HSE06 predicts that NaLuSe₂ in R3̄m has a volume of 25 Å³ per atom.

PBEsol predicts that SrTiGe in P4/nmm has an elastic constant C13 of 9.24 GPa, an elastic constant C33 of 18.07 GPa, an elastic constant C44 of 18.21 GPa, a largest spin moment on one atom of 0.092 μB, a Poisson's ratio (Hill average) of 0.165 and a longitudinal speed of sound in a polycrystal of 3.407 km/s.

r²SCAN predicts that HfVSi₂O₇ in C2 has a mean electron effective mass of 0.77 electron masses.

HSEsol predicts that BNbO4 in I-4 (on the lattice of BVO4) has a lowest optical phonon at the zone centre (negative if imaginary) of 96.47 cm⁻¹.

r²SCAN predicts that ordered Ti₁.₅Zr₁.₅Au in R32 (lattice fixed to that of Ti₃Nb₃Au₂) has a density of states within about 0.2 eV of the Fermi level of 0.810 states/eV per atom.

optB88-vdW gives ordered W₀.₅Mo₀.₅Ru in Pmmm a volume of 15 Å³ per atom.

PBEsol gives SrAu4Ag in F-43m a volume of 20 Å³ per atom.

MS0 gives Sr₂LuAsO₆ in C2/m a volume of 13 Å³ per atom.

PBEsol gives HfPt₂Cu in P4/mmm a computed band gap of 0.0 eV.

PET-OMat-S+D3(BJ) (machine-learned potential) predicts that ScSbO₄ in Cmmm (-1.6% [010] uniaxial strain) has an energy relative to the unstrained cell of 2.855 meV/atom and a uniaxial stress, positive in tension of -4.903 GPa.

optB88-vdW gives C40 TaSi₂ in P6₄22 a volume of 15 Å³ per atom. Measurements on it find a volume of 14.47 Å³/atom (diffraction).

MACE-MPA-0 (machine-learned potential) gives NaScAg₂Cl₆ in R3 a volume of 25 Å³ per atom.

r2SCAN+D4 predicts that Ga₃Al₂N₂Sb₃ in R3m (remark: doubtful: it includes the strain energy of another functional's geometry) has a formation energy of 0.1 eV per atom.

CAM-B3LYP gives YCuOSe in P4/nmm a computed smallest direct gap of 5.531 eV. As measured, it has an optical gap of 2.58 eV (tetragonal, powder, direct, diffuse reflection).

HSE06 gives AgAl₆ in C2/m a lowest optical phonon at the zone centre (negative if imaginary) of 74.41 cm⁻¹.

SG4 gives CdHfN₂ in I4₁/amd a volume of 12 Å³ per atom.